With PBEsol, we obtain for Al$_{14}$Ca$_{12}$O$_{33}$ (I$\bar{4}$) (remark: without LO-TO splitting) a highest-frequency Γ mode without LO–TO splitting of 910 cm⁻¹.
With revPBE+D3, we obtain for Laves phase CsBi2 (Fd-3m) a formation energy per atom of -0.3 eV/atom.
Calculations on chalcopyrite AgAlSe2 (I-42d) with r2SCAN0 yield a calculated smallest direct band-gap energy E$_{g}$,dir of 3.37 eV. When it is measured, the band gap is 2.55 eV.
With AM05, we obtain for Ni3S2 (R32) a unit-cell edge length a of 5.634 angstrom and a c-axis length of 6.990 angstrom. As measured, it has a = 5.731, c = 7.119 Å (diffraction).